1. Cu2O (Pn-3m): PBEsol isotropic shear modulus μ (Hill approximation) 5.70 GPa, VRH Young's modulus 16.86 GPa, c44 4.76 GPa; vs experiment: shear modulus 10.3 GPa (Cu2O type, 293 K, Hill average from single-crystal elastic constants, ultrasonic pulse), Young's modulus 30.12 GPa (cuprite, 293 K), C44 12.14 GPa (293 K, ultrasonic pulse echo)
2. L12 Pt3Zn (Pm-3m), on the lattice of Pt3Ag: PET-OMAD-S (machine-learned potential) isotropic shear modulus μ (Hill approximation) 55.17 GPa, VRH Young's modulus 150.1 GPa, c11 227.8 GPa, c12 155.0 GPa, c44 72.88 GPa, Poisson's ratio νH in the Hill approximation 0.360
3. PtAl7 (#65): EAM (force field) isotropic shear modulus μ (Hill approximation) 40.95 GPa, VRH Young's modulus 106.1 GPa
4. MgSnN2 (R3m): PBE isotropic shear modulus μ (Hill approximation) 54.71 GPa, VRH Young's modulus 141.5 GPa, c11 213.9 GPa, c12 80.99 GPa, c13 53.65 GPa, c33 221.7 GPa
5. YIn2N3 (P-3m1): PBE isotropic shear modulus μ (Hill approximation) 83.74 GPa, VRH Young's modulus 213.1 GPa, c11 298.2 GPa, c12 97.54 GPa, c13 80.28 GPa
6. Sc4AsN3 (#8): PET-MAD-S 1.6 (machine-learned potential) isotropic shear modulus μ (Hill approximation) 25.62 GPa, VRH Young's modulus 69.52 GPa, Poisson's ratio νH in the Hill approximation 0.357, speed of sound (longitudinal, polycrystalline) 5.655 km s⁻¹, transverse elastic wave velocity in the polycrystal 2.669 km s⁻¹, Debye temperature from elastic wave velocities 346.9 K
7. zinc-blende GaN: LDA isotropic shear modulus μ (Hill approximation) 111.9 GPa, VRH Young's modulus 283.4 GPa; vs experiment: GaN (F-43m): Young's modulus 293 GPa (film, Berkovich nanoindentation); GaN (P63mc): shear modulus 123 GPa (isotropic average of measured elastic constants)
8. FeCo7 (Pmm2): EAM (force field) isotropic shear modulus μ (Hill approximation) 60.45 GPa, VRH Young's modulus 163.2 GPa, Poisson's ratio νH in the Hill approximation 0.350, speed of sound (longitudinal, polycrystalline) 5.481 km s⁻¹, transverse elastic wave velocity in the polycrystal 2.634 km s⁻¹, Debye temperature from elastic wave velocities 394.6 K
9. TiFe2C (Fm-3m): MACE-MPA-0 (machine-learned potential) isotropic shear modulus μ (Hill approximation) 52.04 GPa, VRH Young's modulus 150.1 GPa, c11 607.8 GPa, c12 339.4 GPa, c44 24.14 GPa, Poisson's ratio νH in the Hill approximation 0.442
10. Lu2C2O7 (#12): SevenNet-l3i5 (machine-learned potential) (remark: doubtful: the cell is unstable against strain in DFT) isotropic shear modulus μ (Hill approximation) 56.13 GPa, VRH Young's modulus 153.1 GPa, Poisson's ratio νH in the Hill approximation 0.363, speed of sound (longitudinal, polycrystalline) 6.133 km s⁻¹, transverse elastic wave velocity in the polycrystal 2.840 km s⁻¹, Debye temperature from elastic wave velocities 434.4 K
11. Cd3SSeTe (#156): Stillinger-Weber (force field) isotropic shear modulus μ (Hill approximation) 27.52 GPa, VRH Young's modulus 69.78 GPa, c11 86.02 GPa, c12 31.08 GPa, c13 30.03 GPa, c33 96.77 GPa
12. ordered Hf0.125Zr0.875N (#139): PET-OMat-S (machine-learned potential) isotropic shear modulus μ (Hill approximation) 129.9 GPa, VRH Young's modulus 330.1 GPa, c11 489.4 GPa, c12 114.8 GPa, c13 115.2 GPa, c33 489.9 GPa
13. CsKHCl (#99): SevenNet-l3i5 (machine-learned potential) isotropic shear modulus μ (Hill approximation) 8.04 GPa, VRH Young's modulus 20.57 GPa, c11 29.68 GPa, c12 13.56 GPa, c13 8.55 GPa, c33 22.27 GPa
14. hexagonal Gd2O3: PET-OMat-S+D3(BJ) (machine-learned potential) isotropic shear modulus μ (Hill approximation) 44.51 GPa, VRH Young's modulus 120.5 GPa, c11 233.5 GPa, c12 143.1 GPa, c13 92.87 GPa, c33 160.1 GPa; vs experiment: Gd2O3 (C2/m): shear modulus 58.8 GPa (polycrystal, room-temperature moduli extrapolated linearly to zero porosity), Young's modulus 157 GPa (powder, sonic resonance)
15. Cd4Hg2S3Se3 (P3m1): PET-OMat-S (machine-learned potential) isotropic shear modulus μ (Hill approximation) 15.41 GPa, VRH Young's modulus 41.69 GPa, c11 68.27 GPa, c12 39.49 GPa, c13 32.60 GPa, c33 78.99 GPa
16. HfSi4C3Ge2 (I-4m2): MACE-MPA-0 (machine-learned potential) isotropic shear modulus μ (Hill approximation) 29.98 GPa, VRH Young's modulus 82.41 GPa, c11 162.2 GPa, c12 60.75 GPa, c13 93.32 GPa, c33 177.2 GPa